Simulation summary

| formula | space group | case | experiment | functional | remark | optical permittivity ε_opt |
|---|---|---|---|---|---|---|
| olivine LiFePO4 | - | using r2SCAN+D4 cell and atomic positions | - | hybrid DFT (HSE06) | on the structure from r²SCAN+D4 | 2.94 |
| xenotime TbPO4 | - | using r2SCAN+D4 cell and atomic positions | - | DFT (r2SCAN) | - | 3.14 |
| orthoferrite YbFeO3 | Pnma | - | - | PBE0 | - | 5.00 |
| orthorhombic BaZnF4 | Cmc2_1 | - | - | revPBE+D3 | - | 2.47 |
| thenardite (Na2SO4) | Fddd | with r2SCAN cell and atomic positions | - | hybrid DFT (HSE06) | on the structure from r²SCAN | 2.15 |
| triclinic ZnMoO4 | P-1 | - | - | RPBE | it relaxed far from the starting structure | 3.47 |
| HgIn2Te4 | I-42m | - | electronic permittivity = 8.57 (defect stannite, single crystal, in the basal plane, 300 K, infrared reflectivity) | HSE06+D3 | - | 9.49 |
| scheelite-type PbWO4 | I41/a | - | electronic permittivity = 4.3 (single crystal, in the basal plane, 293 K, infrared reflectivity oscillator fit) | r2SCAN0 | - | 4.19 |
| nantokite (CuCl) | - | - | electronic permittivity = 3.57 (zincblende) | hybrid DFT (HSE06) | - | 3.67 |
| alpha-CaF2 | - | - | electronic permittivity = 2.05 (fluorite, 300 K, FT-IR reflectivity and transmittance with Lorentz fit) | hybrid DFT (HSE06) | - | 2.10 |
| grossular (Ca3Al2Si3O12) | - | - | - | revPBE+D3 | - | 3.22 |
| beryl (Be3Al2Si6O18) | - | structure relaxed with r2SCAN+rVV10 | - | DFT (r2SCAN) | - | 2.42 |
| columbite CaNb2O6 | - | structure relaxed with r2SCAN+rVV10 | - | DFT (r2SCAN) | - | 4.41 |
| zinc-blende BAs | - | - | - | BLYP | - | 9.78 |
| orthorhombic MgTe2O5 | Pbcn | - | - | DFT (PBEsol) | - | 4.71 |
| CaFeSi2O6 | C2/c | - | - | hybrid DFT (HSE06) | - | 3.00 |
| rock-salt KI | - | structure relaxed with r2SCAN+rVV10 | electronic permittivity = 2.63 (290 K) | r2SCAN+rVV10 with independent particles and G0W0's gap | - | 2.68 |
| 6H-perovskite Ba3MgSb2O9 | - | - | - | DFT-LDA | - | 4.05 |
| gamma-CuI | - | - | electronic permittivity = 5.5 (zincblende) | RPBE | - | 6.02 |
| BaSm2Ti4O12 | Pm | on the r2SCAN+D4 structure | - | DFT (r2SCAN) | - | 5.51 |
| cubic Bi4Ge3O12 | I-43d | - | electronic permittivity = 4.335 (cubic eulytite, single crystal, 300 K, IR reflectivity) | r2SCAN0 | - | 3.74 |
| tetragonal ZrO2 | - | - | electronic permittivity = 4.9 (tetragonal, average over directions) | r2SCAN0 | - | 4.52 |
| cubic ZnCr2O4 | Fd-3m | - | - | RPBE | - | 5.87 |
| monoclinic Ba(N3)2 | P2_1/m | - | - | DFT (PBE) | - | 2.99 |